Simulation summary

formula, space group, system, functional, remark, volume per atom [Å3/atom], observed
SnPb4Ge5, #82, -, LAK, -, 33.8, -
B20 RuGe, #198, -, DFT-PBE, -, 14.6, -
RbSrLaTeO6, #216, ε_biax = -0.8% in the (111) plane, PET-OMAD-S (machine-learned potential), "doubtful: the cells may differ in a second way, such as a distortion that only some of them made, so their differences needn't come from the stated change", 16.7, -
Ru2Co3Al5, P-6m2, -, DFT-PBE, -, 13.7, -
InPt2, #227, -, DFT-PBE, -, 18.5, -
layered hexagonal AlN, P63/mmc, -, PET-OMat-S (machine-learned potential), -, 9.9, AlN (P63mc): volume 10.43 Å³/atom (diffraction)
Ta3Mo3C4, P3m1, -, DFT-PBE, -, 12.4, -
Sr2RuSnO6, I4/m, -0.8% biaxial strain in the (001) plane, DFT-PBEsol, -, 12.5, -